Simulation summary

Crystal, Space group, System, Theory, Remark, Result, expt.
Mg3InAlS6, R3m, -, PET-OMat-S+D3(BJ) (machine-learned potential), without LO-TO splitting, highest zone-center phonon frequency 446 cm-1, -
ReWS3Te, "P3m1, No. 156", -, r2SCAN+D3(BJ)-ATM, -, formation energy -0.54 eV/atom, -
GaIn3As4, "Pmm2, No. 25", -, r2SCAN+D4, -, volume 26.7 Å³/atom, -
BN, "Fmm2, No. 42", +1.8% shear strain between [001] and [010], DFT-LDA, without LO-TO splitting, highest zone-center phonon frequency 1419 cm-1, "unstrained BN (hexagonal, P63/mmc): highest zone-centre phonon = 1370 cm⁻¹ (Lorentz oscillator parameters from literature infrared data)"
ZnTe, F-43m, +1.2% uniaxial strain along [001], PET-OMat-S (machine-learned potential), -, volume 29.6 Å³/atom, unstrained ZnTe (F-43m): volume = 28.22 Å³/atom (diffraction)
ThCr2Si2-type BaRu2As2, I4/mmm, -, optB86b-vdW, -, volume 21.1 Å³/atom, -
Al3PAs2, "I-4m2, No. 119", -, GGA-PBEsol, -, static dielectric constant 11.2, -
β-Y2Si2O7, -, -, r²SCAN, without LO-TO splitting, highest zone-center phonon frequency 1082 cm-1, -
InTl2KBr4, "P2/m, No. 10", -, r²SCAN, doubtful, mean electron effective mass 0.35 m_e, -
CdCo3Ge2, P6/mmm, -, r²SCAN, -, formation energy 0.03 eV/atom, -
GaTi2LaC, "P4/mmm, No. 123", -, r2SCAN+SOC, -, calculated band gap 0.00 eV, -
AuAgTa3, "I4mm, No. 107", -, EAM (force field), doubtful: it relaxed to a cell whose proportions differ from the given one's by over 8%, highest zone-centre vibration of the computed cell 162.1 cm⁻¹; energy of mixing from Ta3Au2 and Ta3Ag2 in the I4/mmm structure -5.909 meV/atom, -
ZrSc4, "I4/m, No. 87", -, BEEF-vdW, -, formation energy 0.03 eV/atom, -
Pd3PtMo2, "Pmm2, No. 25", -, HSE12s, -, calculated band gap 0.00 eV, -
SnAuCu, "I4mm, No. 107", -, GGA-PBEsol, -, "resistivity times mean free path, ρλ (along c) 14.33 10⁻¹⁶ Ω m²; Poisson's ratio (Hill average) 0.392", -
In2ScKI5Cl, "P1, No. 1", -, HSE, -, lowest optical phonon at the zone centre (negative if imaginary) 25.57 cm⁻¹, -
Cu3Pt2Ba, "P6/mmm, No. 191", -, r²SCAN, -, calculated band gap 0.00 eV, -
Ce2BaSe3, "P-3m1, No. 164", -, MACE-MPA-0 (machine-learned potential), without LO-TO splitting, highest zone-center phonon frequency 161 cm-1, -
PtZn2Ga, P4/mmm, -, HISS, doubtful, mean Fermi velocity 12.41 10⁵ m/s, -
RhZrLiGe, "F-43m, No. 216", -, MS1, -, volume 14.9 Å³/atom, -
CdRhF6, R-3, on the lattice of HgRhF6, r²SCAN, -, calculated band gap 0.39 eV, -
Au3Rb2KCs3Cl3, "Cm, No. 8", -, r²SCAN, -, mean electronic relative permittivity 2.974; long-wavelength refractive index (mean over directions) 1.724, -
wurtzite MgS, -, started as wurtzite, PET-OMAD-S (machine-learned potential), without LO-TO splitting, highest zone-center phonon frequency 335 cm-1, MgS (Fm-3m): highest zone-centre phonon = 240 cm⁻¹ (infrared spectroscopy)
Li2AcAlSe3S, Cm, -, r²SCAN, -, hole mass (harmonic mean over directions) 0.670 m_e, -